First-principles data

| Compound | Space group | System | Method | Mean atomic volume [Å^3/atom] | observed |
|---|---|---|---|---|---|
| Rb2CdSe2O6 | R-3m, no. 166 | - | MACE-MPA-0 (machine-learned potential) | 18.2 | volume 17.07 Å³/atom (298 K, diffraction) |
| CsCl-type CsBr | Pm-3m | - | LAK | 40.5 | - |
| CaF2-type CoSi2 | - | -0.5% uniaxial strain along [111] | PET-OMAD-S (machine-learned potential) | 12.5 | unstrained CoSi2 (Fm-3m): volume 12.87 Å³/atom (diffraction) |
| SrTiO3 | P4mm, no. 99 | - | PBE+SOC | 12.3 | SrTiO3 (Pm-3m): volume 11.85 Å³/atom (diffraction) |
| NaSc2AuO4 | C2/m, no. 12 | - | WC | 13.9 | - |
| hexagonal Co2Ge | P63/mmc, no. 194 | at 20 GPa | r²SCAN | 10.4 | - |
| PbSn4Te5 | I4/mmm, no. 139 | +3% uniaxial strain along [100] | rSCAN | 33.3 | - |
| zinc blende GaBi | F-43m, no. 216 | +1.6% uniaxial strain along [001] | PBEsol | 31.9 | - |
| Zn3Bi2S2Cl8 | C2/m, no. 12 | - | PET-MAD-S 1.6 (machine-learned potential) | 24.2 | - |
| VTiSi4 | F222, no. 22 | - | PBE | 13.4 | - |
| Pt5S7Se3 | P3m1 | P3m1 order with 20% unlike pairs | rev-vdW-DF2 | 18.9 | - |
| MnIr3 | Cmcm, no. 63 | -1% biaxial strain in the (001) plane | PBEsol | 13.2 | - |